{"formula": "orthorhombic ordered ZnS₀.₅Se₀.₅", "sg": "Pmn2₁", "xc": "PBE", "remark": "without LO-TO splitting", "top optical phonon [cm⁻¹]": 299}
{"formula": "CaMgH4", "sg": "P21/m", "xc": "PET-OMat-S (machine-learned potential)", "remark": "without LO-TO splitting", "top optical phonon [cm⁻¹]": 1390}
{"formula": "Ge7Sn", "sg": "P3m1", "xc": "PBEsol", "remark": "without LO-TO splitting", "top optical phonon [cm⁻¹]": 275, "observed": "Ge0.875Sn0.125 (alloy, diamond cubic, biaxially strained, Fd-3m): highest zone-centre phonon 291.1 cm⁻¹ (film, 300 K, Raman spectroscopy)"}
{"formula": "monoclinic ordered Ge₀.₅Si₂.₅N₄", "sg": "Pm", "case": "+3% [010] uniaxial strain, lateral dimensions fixed", "xc": "PET-MAD-S 1.6 (machine-learned potential)", "remark": "without LO-TO splitting", "top optical phonon [cm⁻¹]": 1003}